formula & symmetry & case & theory & remark & magnetic moment [μB/atom] & experimental value \\
\hline
LaRu3Pb2 & P6/mmm & at 6 GPa & GGA-PBEsol & - & 0.08 & - \\
neodymium monoselenide (NdSe) & Fm$\bar{3}$m, No. 225 & on the lattice of NdTe & HSE & - & 1.86 & - \\
Al$_{2}$MnNi & P4/mmm, No. 123 & - & GGA-PBE & - & 0.53 & Ni0.5Mn0.5Al (alloy, Pm-3m): saturation moment per atom 0.385 μB (4 K, vibrating sample magnetometry) \\
holmium bismuthide (HoBi) & Fm$\bar{3}$m, No. 225 & +3% shear strain between [110] and [001] & GGA-PBEsol & - & 1.86 & - \\
RuIrCo$_{2}$ & C2/m, No. 12 & -1.6% uniaxial strain along [010] & LDA & - & 0.61 & - \\
K$_{2}$MoCl$_{3}$Br$_{3}$ & R3m, No. 160 & - & GGA-PBEsol & - & 0.22 & - \\
hcp nickel & - & -2.4% biaxial strain in the (11-20) plane & PW91 & - & 0.65 & unstrained Ni (Fm-3m): saturation moment per atom 0.6 μB (bulk value) \\
MoCoSi & F$\bar{4}$3m, No. 216 & - & r²SCAN & - & 0.30 & - \\
Ti$_{2}$CoSi & F$\bar{4}$3m, No. 216 & -2% biaxial strain in the (001) plane & LDA & - & 0.69 & - \\
α′-CoFe & - & - & LDA & - & 2.12 & saturation moment per atom 2.5 μB (ordered CsCl type, 298 K, atomically ordered, approximate value) \\
Rb$_{4}$VS$_{4}$ & P$\bar{4}$3m, No. 215 & - & revPBE & - & 0.11 & - \\
HgMnS2 & P3m1 & - & WC & not the ground state & 1.25 & - \\
L10 NiPt & P4/mmm & - & GGA-PBE & - & 0.50 & Ni0.5Pt0.5 (alloy, Fm-3m): saturation moment per atom 0.22 μB (average moment per atom) \\
GdMn$_{3}$Pb$_{2}$ & P6/mmm, No. 191 & - & PBE+U & - & 0.75 & - \\
YScMn$_{2}$O$_{6}$ & P$\bar{3}$m1, No. 164 & - & r²SCAN & - & 0.80 & - \\
Fe$_{3}$SSe$_{2}$ & P3m1, No. 156 & on the lattice of Cu3SSe2 & GGA-PBE & - & 1.20 & - \\
TiAuLi$_{2}$ & P4/mmm, No. 123 & - & GGA-PBE & - & 0.40 & - \\
LaYCo$_{4}$P$_{4}$ & C2/m, No. 12 & spins ferromagnetic & GGA-PBE & - & 0.30 & - \\
MnCo$_{4}$Ni$_{3}$ & P$\bar{4}$m2, No. 115 & +3% biaxial strain in the (100) plane & GGA-PBEsol & - & 1.43 & - \\
SbVSe$_{4}$ & P$\bar{6}$m2, No. 187 & - & PBE+D3(BJ) & - & 0.16 & - \\
hexagonal gadolinium oxide & P$\bar{3}$m1, No. 164 & - & WC & - & 2.80 & - \\
Ba$_{2}$LaIrO$_{6}$ & Fm$\bar{3}$m, No. 225 & - & GGA-PBEsol & - & 0.20 & - \\
Lu$_{3}$Fe$_{11}$C$_{4}$ & P6/mmm, No. 191 & - & GGA-PBE & - & 0.77 & - \\
NiMn & P4/mmm, No. 123 & on the lattice of PtMn & LDA & - & 0.00 & - \\